- GdTh2Fe9 in R3m: DFT-r2SCAN (remark: doubtful: it includes the strain energy of another functional's geometry) ΔHf 0.10 eV atom⁻¹
- Sr2Ni2SiGe in Pmm2: DFT-PBEsol ΔHf -0.44 eV atom⁻¹
- CuPt-ordered InGaAs2 in R3m: PBE+D3 (remark: doubtful: it includes the strain energy of another functional's geometry) ΔHf -0.28 eV atom⁻¹
- GeSiN2O in Cm: DFT-PBEsol (remark: doubtful: it includes the strain energy of another functional's geometry) ΔHf -1.17 eV atom⁻¹
- TiVS4 in P2/m: DFT (LDA) (remark: doubtful: it includes the strain energy of another functional's geometry) ΔHf -1.24 eV atom⁻¹
- Li5CdAg6Sn4 in Fmm2: PET-MAD-S 1.6 (machine-learned potential) ΔHf -0.19 eV atom⁻¹
- CdI2-type hafnium(IV) selenide: rev-vdW-DF2 (remark: doubtful: it includes the strain energy of another functional's geometry) ΔHf -1.42 eV atom⁻¹
- CoRh2CuAl8 in Cmmm: PET-OMat-S (machine-learned potential) ΔHf -0.46 eV atom⁻¹
- IrRh2Co9 in P-62m: revPBE ΔHf 0.04 eV atom⁻¹
- In3NPAs in P3m1: DFT-r2SCAN ΔHf -0.12 eV atom⁻¹
- TaGe2 (tantalum digermanide) in P6222: DFT (LDA) (remark: doubtful: it includes the strain energy of another functional's geometry) ΔHf -0.31 eV atom⁻¹
- Al5InAs3P3 in P1: revPBE+D3(BJ) (remark: doubtful: it includes the strain energy of another functional's geometry) ΔHf -0.38 eV atom⁻¹
- SiGe in P63mc: SevenNet-0 (machine-learned potential) ΔHf -0.01 eV atom⁻¹
- TiRuSi in Pnma: DFT-PBE ΔHf -0.79 eV atom⁻¹
- LiRuGa2 in Fm-3m: PET-OMAD-S (machine-learned potential) ΔHf -0.34 eV atom⁻¹
- PbSiGeC in I212121: vdW-DF-cx (remark: doubtful: it includes the strain energy of another functional's geometry) ΔHf 0.61 eV atom⁻¹
- BaSrTi2O6 (BST 50/50) in I4mm: WC ΔHf -3.40 eV atom⁻¹
- B2 cobalt monoaluminide in Pm-3m: DFT-PBEsol ΔHf -0.61 eV atom⁻¹ [observed: formation enthalpy -110 kJ/mol (thermochemical measurement)]
- ScInO3 in R-3: DFT-PBEsol ΔHf -2.60 eV atom⁻¹
- tetragonal strontium zirconium oxide: DFT-r2SCAN ΔHf -3.64 eV atom⁻¹ [observed: SrZrO3 (orthorhombic perovskite, Pnma): formation enthalpy -1768 kJ/mol (powder, 298.15 K, emf third-law analysis combined with binary oxide data)]
- In5B2AlP8 in Pm: DFT-PBEsol ΔHf -0.06 eV atom⁻¹
- SnHf2O6 in C222: MACE-MPA-0+D3(BJ) (machine-learned potential) ΔHf -2.73 eV atom⁻¹
- HfTi3O8 in I-42m: MS2 (remark: doubtful: it includes the strain energy of another functional's geometry) ΔHf -3.27 eV atom⁻¹
- Zn2SeS in P2: PBE+D3(BJ) (remark: doubtful: it includes the strain energy of another functional's geometry) ΔHf -0.61 eV atom⁻¹